Computed values

crystal & symmetry & case & method & remark & result & expt. \\
\hline
IrPTe & P2$_1$3 & - & HSE & - & computed smallest direct gap 2.291 eV & - \\
Bi4SeTe5 & C2/m & - & HSE12 & doubtful: the gap is so narrow that the bands may be crossed or inverted & computed smallest direct gap 0.433 eV & - \\
LiLuTe2 & P-3m1 & - & HSEsol & - & computed smallest direct gap 2.661 eV & - \\
(11$\bar{2}$0)-oriented ordered In$_{0.4}$Al$_{0.6}$P$_{0.8}$Sb$_{0.2}$ surface & R3m & 8.2 Å thick film & sX-LDA & - & computed smallest direct gap 1.629 eV & - \\
ordered Hf$_{0.6}$Zr$_{0.4}$Se$_2$ & C2/m & sheet, 2-layer & rVV10 & - & computed smallest direct gap 0.486 eV & - \\
(11$\bar{2}$0)-oriented NaLi$_2$LaP$_2$ surface & P$\bar{3}$m1 & 10.7 Å thick film & GGA-PBEsol & - & computed smallest direct gap 1.109 eV & - \\
(110)-oriented BeCN$_2$ surface & I$\bar{4}$2d & 10.9 Å thick film & HSEsol & - & computed smallest direct gap 5.757 eV & - \\
Mg2CdHgTe4 & P3m1 & - & r²SCAN & - & computed smallest direct gap 0.957 eV & - \\
(11$\bar{2}$0)-oriented CsO$_3$Br surface & R3m & 6.4 Å thick film & HISS+SOC & - & computed smallest direct gap 6.974 eV & - \\
GaAlAsSb & R3m & (11-20) surface, 6.3 Å film & r²SCAN & - & computed smallest direct gap 0.521 eV & - \\
(010)-oriented Ba$_2$HfOS$_3$ surface & Immm & 7.5 Å thick film & TM & - & computed smallest direct gap 1.183 eV & - \\
In$_2$S$_2$Se & R$\bar{3}$m & - & rVV10 & doubtful: the gap is so narrow that the bands may be crossed or inverted & computed smallest direct gap 0.502 eV & - \\
(100)-oriented aluminum niobate surface & I4$_1$md & 9.7 Å thick film & vdW-DF2 & - & computed smallest direct gap 1.948 eV & - \\
Sr$_2$ZnPAs & - & (100) film, ≈14-Å-thick layer with the outermost P substituted by N, indices in the ordered crystal's lattice basis & r²SCAN & - & computed smallest direct gap 0.824 eV & - \\
HfSn$_2$S$_6$ & P$\bar{3}$1m & - & HISS & - & computed smallest direct gap 2.231 eV & - \\
ordered Ga$_{0.6}$Al$_{0.4}$Sb & C2 & - & HISS & - & computed smallest direct gap 1.784 eV & Ga0.6Al0.4Sb (alloy, F-43m): band gap 1.16 eV (300 K, cast ingot, p-type 8.6e17 to 2.8e18 cm-3, optical) \\
Na$_2$Li$_2$PbSb$_2$ & - & (10-11) film, ≈8-Å-thick layer with the outermost Li substituted by Ag, indices in the ordered crystal's lattice basis & HSEsol & - & computed smallest direct gap 0.949 eV & - \\
B-tantalum pentoxide & - & - & WC & - & computed smallest direct gap 3.351 eV & Ta2O5 (Amm2): band gap 4.0 eV (powder, diffuse reflectance) \\
ZrS2I2 & C2/m & sheet, 1 layer & HISS+SOC & - & computed smallest direct gap 2.686 eV & - \\
(100)-oriented GaAl$_3$BAs$_5$ surface & Imm2 & 7.7 Å thick film & HSEsol & - & computed smallest direct gap 1.460 eV & - \\
(110)-oriented SrAuBi surface & F$\bar{4}$3m & 7.5 Å thick film & DFT-LDA & - & computed smallest direct gap 0.439 eV & - \\
(100)-oriented CdSnWO$_6$ surface & P4$_2$nm & 7.3 Å thick film & r²SCAN & - & computed smallest direct gap 2.568 eV & - \\
HgGa2Se2 & C2/m & - & GW (G₀W₀@r2SCAN) & - & computed smallest direct gap 2.275 eV & - \\
Ga2AlAs3 & C2 & - & HSE03 & - & computed smallest direct gap 1.578 eV & - \\
(10$\bar{1}$0)-oriented Rb$_2$NaRhCl$_6$ surface & P$\bar{3}$m1 & 12.0 Å thick film & HSE & - & computed smallest direct gap 3.684 eV & - \\
Bi$_2$Sb$_4$S$_4$Te$_5$ & Cm & - & rVV10 & doubtful: the gap is so narrow that the bands may be crossed or inverted & computed smallest direct gap 0.044 eV & - \\
Re2SSe3 & P-1, no. 2 & two-dimensional crystal, 1 layer & HISS & - & computed smallest direct gap 2.133 eV & - \\
InGa$_5$Se$_2$S$_4$ & Cm & sheet, 1-layer slab & HSE12 & - & computed smallest direct gap 3.450 eV & - \\
strontium zinc oxide & P3$_1$21 & - & DFT-LDA & - & computed smallest direct gap 2.487 eV & SrZnO2 (Pnma): band gap 3.95 eV (nanostructure, optical absorption edge) \\
HgGaTeI & P3m1 & sheet, 3-layer & HSEsol & - & computed smallest direct gap 1.145 eV; hole eff. mass (directional harmonic avg.) 3.498 m0 & - \\
SrCaSn & - & (110) film, about 11 Å thick, with Mg for the outermost Ca & N12-SX & - & computed smallest direct gap 0.660 eV & - \\
ordered WSe$_{0.5}$Te$_{1.5}$ & P2/m & sheet, 1-layer slab & HSE & - & computed smallest direct gap 1.586 eV; hole eff. mass (directional harmonic avg.) 0.400 m0 & - \\